## CdHg3ZnTe5 (R3m)
Stillinger-Weber (force field) results
elastic modulus C44: 13.78 GPa
isotropic Poisson ratio (VRH): 0.337
longitudinal acoustic velocity (polycrystalline average): 3.039 km/s
polycrystalline transverse sound velocity: 1.507 km/s
Debye characteristic temperature from elastic data: 157.7 K

## tantalum tungsten vanadium germanide TaW3V4Ge4 (I4mm)
MACE-MPA-0 (machine-learned potential) results
heat of formation: -0.10 eV atom⁻¹

## WRuSiGe3 (Cm)
PET-OMAD-S (machine-learned potential) results
remark: without LO-TO splitting
highest phonon wavenumber at q = 0 (without LO–TO splitting): 343 1/cm

## NaHTe (P2_1/m)
HSE06 results
calculated lowest direct band-gap energy E_dir: 3.015 eV

## L21 GdPd2In, biaxial ε∥ = -1%, (001) plane
r2SCAN results
total magnetic moment per atom: 1.83 μ_B/atom

## beta-BeO, biaxial ε∥ = +1.2%, (100) plane
PET-OMat-S+D3(BJ) (machine-learned potential) results
energy relative to the unstrained structure: 2.525 meV/atom
⟨σ∥⟩ (tension positive): 4.645 GPa

## aluminum tin selenide Al2SnSe (I-42d)
PET-MAD-S 1.6 (machine-learned potential) results
heat of formation: -0.27 eV atom⁻¹

## FrRbSeS3 (Cm)
PBEsol results
remark: doubtful: the cell and its end members may not have kept one structure
energy relative to the composition-weighted average of FrRbSe4 and FrRbS4 in their C2/m forms: 10.88 meV/atom

## scandium aluminum gallium nitride ScAl2Ga2N5 (R3m)
vdW-DF2 results
calculated lowest direct band-gap energy E_dir: 2.798 eV

## CdMgSSe (R3m)
MS-PBEl results
calculated lowest direct band-gap energy E_dir: 1.622 eV

## BaCaZn2Ag2 (P-3m1)
LDA results
heat of formation: -0.24 eV atom⁻¹

## WMo2Cr (F-43m)
HSE06 results
heat of formation: 0.30 eV atom⁻¹

## intermetallic Pd4InGaAl4 (C2/m)
HSE06 results
heat of formation: -0.79 eV atom⁻¹

## Ge2BiSbTe5 (R3m)
optB86b-vdW results
average volume per atom: 31.2 Å³/atom

## aluminum antimonide AlSb (P4_2/mnm), under uniaxial strain of -1.5% in the [110] direction, other dimensions fixed
r2SCAN results
energy relative to the unstrained structure: 1.612 meV/atom
applied uniaxial stress (σ > 0 for tension): -1.112 GPa

## AlBP2 (Pmn2_1), under uniaxial strain of +2.25% in the [100] direction
LDA results
calculated energy gap: 0.56 eV

## MgPt2Zn3 (P6/mmm)
HISS results
calculated energy gap: 0.00 eV

## intermetallic ScRhGa5 (P4/mmm)
PET-OMat-S (machine-learned potential) results
shear modulus (VRH average): 40.06 GPa
aggregate Young's modulus Y (VRH): 104.5 GPa
elastic modulus C11: 148.2 GPa
elastic modulus C12: 40.00 GPa
elastic modulus C13: 68.35 GPa
elastic modulus C33: 153.3 GPa

## zinc phosphide ZnP2 (Pna2_1)
AM05 results
average volume per atom: 19.5 Å³/atom
expt.: ZnP2 (P41212): volume 19.99 Å³/atom (diffraction)

## B3 BeS, biaxial ε∥ = -1.5%, (110) plane
PBEsol results
calculated lowest direct band-gap energy E_dir: 5.358 eV

## ordered Sc0.5In0.5N (P4/nmm)
HSE06 results
calculated lowest direct band-gap energy E_dir: 1.687 eV
direction-averaged hole mass mh (harmonic mean): 0.474 m0

## intermetallic WTi2Al (P4_2/mmc)
LDA results
remark: doubtful: it includes the strain energy of another functional's geometry
heat of formation: -0.16 eV atom⁻¹

## cesium rubidium silver telluride CsRbAg2Te2 (P-3m1)
PBEsol results
CBM effective mass: 0.07 m0

## intermetallic BaAu2Ga2 (I4/mmm), under uniaxial strain of +0.75% in the [001] direction
r2SCAN results
average volume per atom: 23.3 Å³/atom

## Cd2Hg2SeTe3 (P3m1)
Stillinger-Weber (force field) results
average volume per atom: 32.4 Å³/atom

## nickel boride Ni2B (I4/mcm), biaxial ε∥ = +2%, (001) plane
r2SCAN results
DOS near EF (about ±0.2 eV): 0.640 states/eV per atom
energy relative to the unstrained structure: 10.32 meV/atom
⟨σ∥⟩ (tension positive): 9.265 GPa

## intermetallic CaNiSn3 (I4mm)
HSE06 results
average volume per atom: 23.7 Å³/atom

## lanthanum scandium silicide LaSc2Si3 (P4/mmm)
LDA results
average volume per atom: 19.0 Å³/atom

## lithium indium chloride Li2InCl3 (P-4m2), external pressure of 4 GPa
LDA results
lowest optical phonon frequency at Γ (imaginary shown as negative): 45.01 1/cm
mean high-frequency relative permittivity: 4.204
n∞ (orientational average): 2.050
ne − no: -0.195

## molybdenum silicide Mo2Si (P-62m)
PBEsol results
calculated energy gap: 0.00 eV

## ZnSbSe2S (P-1)
HSE06+D3(BJ) results
calculated lowest direct band-gap energy E_dir: 1.339 eV
direction-averaged hole mass mh (harmonic mean): 0.738 m0
shear modulus (VRH average): 18.91 GPa
aggregate Young's modulus Y (VRH): 48.76 GPa
isotropic Poisson ratio (VRH): 0.289

## RbK3AuICl2 (Pm)
LDA results
remark: doubtful: it includes the strain energy of another functional's geometry
heat of formation: -1.46 eV atom⁻¹